BiInS3 in R3c, No. 161 was studied in PBE0@PBE, where its theoretical smallest direct gap equals 2.461 eV. Experiment gives BiInS3 (Pnma) a band gap of 1.3 eV (film, 500 nm, optical absorption).
Within DFT (PBE), Na2TaNbO6 in P4/mmm, No. 123 is found to have a theoretical band-gap energy of 1.74 eV.
A15 Mo3Ga in Pm-3n (+2.25% biaxial strain in the (001) plane, other dimensions held) was studied in DFT (PBE), where its mean density of states in a window of roughly ±0.2 eV centred on E_F equals 0.493 states/eV per atom, its E_strain equals 24.41 meV/atom and its mean in-plane stress (negative in compression) equals 10.92 GPa.
Within PET-OMAD-S (machine-learned potential), Al2CS in R3m, No. 160 (remark: without LO-TO splitting) is found to have a highest optical phonon frequency at Γ of 726 1/cm.
In2GaAlAs4 in Pmm2, No. 25 ((100)-plane biaxial strain: +1%) was studied in PET-OMat-S (machine-learned potential), where its E_strain equals 1.863 meV/atom and its mean in-plane stress (negative in compression) equals 1.115 GPa.
Within DFT (r2SCAN), Sb4AlGaN6 in Cm, No. 8 is found to have a mean atomic volume of 18.8 Å^3/atom.
Within SCAN, Cr6CdGe in Pm-3, No. 200 (remark: doubtful: it includes the strain energy of another functional's geometry) is found to have a ΔH_f of 0.22 eV/atom.
HfVS4 in P-3m1, No. 164 ((0001)-plane biaxial strain: -2%) was studied in PBE+D3(BJ), where its ε_⊥ (normal to the (0001) plane) equals 0.920 %.
HfGeN2 in P4/mmm, No. 123 was studied in optB88-vdW, where its theoretical band-gap energy equals 0.00 eV.
Within PBE+D3, Mg4CBr4 in I4/mmm, No. 139 is found to have an electron effective mass of 0.14 mₑ.
Within DFT (PBE), NiAs-type chromium monoantimonide is found to have a calculated density of 7.089 g/cm^3, a mean nearest-neighbour distance of 2.737 Å, an a of 4.006 Å, a c of 5.857 Å and a ⟨d_NN⟩ (Sb site, 6-fold coordination) of 2.737 Å. Experimentally, it has a density of 7.11 g/cm³ (hexagonal, 298 K) and a = 4.108, c = 5.44 Å (NiAs type, Cr-rich, alloy with 45.7 at.% Sb).
zinc-blende indium monophosphide in F-43m, No. 216 (applied [110]–[001] shear of +2.4%) was studied in DFT (PBEsol), where its theoretical band-gap energy equals 0.50 eV. Measurements on unstrained InP (cubic (-43m), F-43m) find a band gap of 1.35 eV.
Within MACE-MPA-0 (machine-learned potential), CoRuCu in I4mm, No. 107 is found to have a ΔH_f of 0.22 eV/atom.
Within DFT (PBE), Ta2NbC3 in P-3m1, No. 164 (external pressure of 3 GPa) is found to have a density of states at the Fermi energy of 0.284 states/eV per atom.
PbCdS2 in R3m, No. 160 (external pressure of 4 GPa) was studied in DFT (PBE), where its a equals 4.103 Å, its c equals 46.12 Å, its calculated density equals 5.687 g/cm^3, its mean nearest-neighbour distance equals 2.602 Å, its shortest center-to-vertex distance in the Pb coordination polyhedron equals 2.742 Å and its maximum first-shell bond length around lead equals 2.953 Å.
Within WC, CoAg2Cu5 in P3m1, No. 156 (ε = -2.25% along [1-100], all other strain components zero) is found to have a mean density of states in a window of roughly ±0.2 eV centred on E_F of 0.479 states/eV per atom, a spin polarization near the Fermi level of -36.65 %, a max. atomic spin moment m_s of 1.640 μB, an E_strain of 5.512 meV/atom and an applied uniaxial stress (σ > 0 for tension) of -6.492 GPa.
cubic niobium(III) nitride was studied in DFT (PBEsol), where its a equals 4.377 Å, its calculated density equals 8.466 g/cm^3 and its mean nearest-neighbour distance equals 2.189 Å. As measured, it has a = 4.388 Å (fcc) and a density of 8.4 g/cm³ (fcc, 298 K).
Within EAM (force field), PtCuAl3 in P-3m1, No. 164 (remark: doubtful: it relaxed to a cell whose proportions differ from the given one's by over 8%) is found to have a B_0 of 89 GPa.
Within HSE03, a free-standing 2D crystal of BiSbSeTe2 (remark: doubtful) is found to have an E_vac − E_CBM of 4.30 eV.
Within RPBE, YGa5 in P6/mmm, No. 191 is found to have a theoretical band-gap energy of 0.00 eV.
ZnHgSSe in P3m1, No. 156 (external pressure of 1.5 GPa) was studied in DFT (PBE), where its theoretical smallest direct gap equals 0.245 eV.
Within hybrid DFT (HSE06), BaSiN2 in P3m1, No. 156 (at the lattice parameters of PbSiN2) is found to have a theoretical band-gap energy of 0.72 eV. As measured, unstrained BaSiN2 (Cmce) has a band gap of 4.1 eV (powder, diffuse reflectance).
NbSTe in P6_3mc, No. 186 (at the lattice parameters of MoSTe) was studied in PBE+D3(BJ), where its mean density of states in a window of roughly ±0.2 eV centred on E_F equals 1.389 states/eV per atom.
Within PET-MAD-S 1.6 (machine-learned potential), rock-salt lead monoselenide (remark: without LO-TO splitting) is found to have a highest optical phonon frequency at Γ of 45 1/cm. In experiments on it, the zone-centre TO phonon is 44 cm⁻¹ (300 K).
L21 MnFe2Si was studied in DFT (PBE) (remark: not the ground state), where its max. atomic spin moment m_s equals 2.499 μB.
Within DFT (r2SCAN), CuAu-I ordered InGaAs2 is found to have a polycrystalline shear modulus in the Voigt-Reuss-Hill approximation of 36.16 GPa, an isotropic Young's modulus in the Voigt–Reuss–Hill (VRH) scheme of 91.28 GPa, an elastic stiffness coefficient c11 of 118.5 GPa, an elastic stiffness coefficient c12 of 24.51 GPa and an elastic stiffness coefficient c13 of 47.67 GPa.
HfZrTi2O8 in Cmm2, No. 35 (+1% axial strain in the [100] direction) was studied in AM05, where its harmonic average of the effective mass of holes over crystal directions equals 2.672 mₑ, its E_strain equals 1.171 meV/atom and its applied uniaxial stress (σ > 0 for tension) equals 3.692 GPa.
Mo2Ru2CN3 in P3m1 was studied in DFT (r2SCAN), where its mean atomic volume equals 10.4 Å^3/atom.
Within RPBE, PtNi7Ge2Si6 in Pm, No. 6 (remark: doubtful: it includes the strain energy of another functional's geometry) is found to have a ΔH_f of -0.38 eV/atom.
Within PET-OMat-S (machine-learned potential), AuCuI2 in P3m1, No. 156 is found to have a ΔH_f of -0.13 eV/atom.
α-NaFeO2-type potassium bismuth disulfide was studied in DFT (PBE), where its B_0 equals 38 GPa.
Within PET-MAD-S 1.6 (machine-learned potential), CdHg3Zn2S6 in P3m1, No. 156 is found to have a mean atomic volume of 23.7 Å^3/atom.